Formula & Space group & Case & Functional & Remark & Result & measured \\
\hline
BiSb3Se6 & - & 2D form, +1.5% biaxial strain in its plane & HSE06@PBE & - & calculated direct band gap 1.267 eV & - \\
LiOH & P4/nmm & -0.8% uniaxial strain along [110] & r²SCAN+D3(BJ) & - & static dielectric constant ε0 6 & - \\
BiFeO3 & P4mm & - & rev-vdW-DF2 & not the ground state & formation energy from the elements -1.3 eV per atom & - \\
TaSiAs & P4/nmm & +0.5% biaxial strain in the (001) plane & DFT (r2SCAN) & - & cell volume per atom 16 Å³/atom & unstrained TaSiAs (P4/nmm): volume 16.03 Å³/atom (diffraction) \\
AlSbTe3 & R3m & - & PBE+D3(BJ) & - & formation energy from the elements -0.2 eV per atom & - \\
K2NiF4-type La2NiO4 & - & - & DFT (LDA) & - & mean density of states in a window of roughly ±0.2 eV centred on EF 0.276 states/eV per atom; DOS spin polarization near EF -48.90 %; highest spin moment of any atom 0.315 μ_B & La2NiO4 (P42/ncm): ordered moment 1.7 μB (for Ni, roughly) \\
rock-salt HfN & Fm-3m & - & DFT-PBEsol & - & cell volume per atom 11 Å³/atom & volume 11.53 Å³/atom (diffraction) \\
In4Sb3P & P-43m & - & AM05 & - & Vickers hardness (empirical model) 3.503 GPa; aggregate compressional wave velocity VP 3.727 km s⁻¹; S-wave velocity of the polycrystalline material 2.058 km s⁻¹; elastic-constant Debye temperature TD 214.1 K & - \\
SrMnSi3O9 & P-6c2 & - & DFT (r2SCAN) & - & highest spin moment of any atom 2.850 μ_B & - \\
FePd & P63/mmc & +2% biaxial strain in the (0001) plane & DFT-PBEsol & doubtful & energy relative to the unstrained structure 11.17 meV/atom & - \\
Sr2HfZrO6 & P4/mmm & - & DFT (r2SCAN) & doubtful: it includes the strain energy of another functional's geometry & formation energy from the elements -3.7 eV per atom & - \\
ScVAs3I3 & Pm & +2.4% biaxial strain in the (001) plane & DFT (LDA) & - & calculated E_gap 0.0 eV & - \\
yavapaiite-type BaMoP2O8 & - & - & PBEsol+U & - & highest spin moment of any atom 1.623 μ_B & ordered moment 1.42 μB (for Mo, with a calculated covalent form factor, at 1.5 K, by neutron diffraction, on a powder) \\
TiO2 & Fd-3m & -0.75% biaxial strain in the (110) plane & PET-OMAD-S (machine-learned potential) & - & energy relative to the unstrained structure 0.802 meV/atom; mean in-plane normal stress in the tension-positive convention -0.689 GPa & - \\
ZrNb3Si4 & Pmm2 & - & PET-OMat-S (machine-learned potential) & - & cell volume per atom 17 Å³/atom & - \\
LiBa3N & P63/mmc & - & DFT (r2SCAN) & - & cell volume per atom 41 Å³/atom & - \\
Si2CN4 & Aea2 & +2% biaxial strain in the (001) plane & GFN1-xTB (tight binding) & doubtful & hole conductivity effective mass (directional harmonic mean) 2.470 m_0 & - \\
Sn6PbSi3 & Cm & -1.5% uniaxial strain along [100] & DFT-PBE & - & mean density of states in a window of roughly ±0.2 eV centred on EF 0.033 states/eV per atom & - \\
GeF2 & P212121 & - & DFT (r2SCAN) & - & CBM effective mass 0.98 m_0 & - \\
Zn3P2O8 & C2/c & -2.4% uniaxial strain along [001] & DFT-PBE & doubtful & hole conductivity effective mass (directional harmonic mean) 3.572 m_0 & - \\
Hf2ZrTiS8 & P2/m & +1.5% uniaxial strain along [010] & PBE+D3(BJ) & - & lattice parameter along the a axis 8.334 Å; length of lattice vector b 3.615 Å; c-axis length 8.413 Å; mass density 4.944 g/cm³; average nearest-neighbor distance 2.495 Å; d_min(Zr–first shell) 2.554 Å & - \\
L10 PtZn & P4/mmm & - & MACE-MPA-0 (machine-learned potential) & without LO-TO splitting & highest optical phonon frequency at Γ 176 cm-1 & - \\
ordered Ba0.5Sr0.5F2 & P4/nmm & - & GW (G0W0@PBE) & - & calculated direct band gap 9.880 eV & - \\
CdZn3O4 & Amm2 & - & DFT-PBEsol & - & G_Hill 26.64 GPa; VRH Young's modulus 74.36 GPa; Poisson's ratio (Hill) 0.396; aggregate compressional wave velocity VP 5.182 km s⁻¹; S-wave velocity of the polycrystalline material 2.153 km s⁻¹ & - \\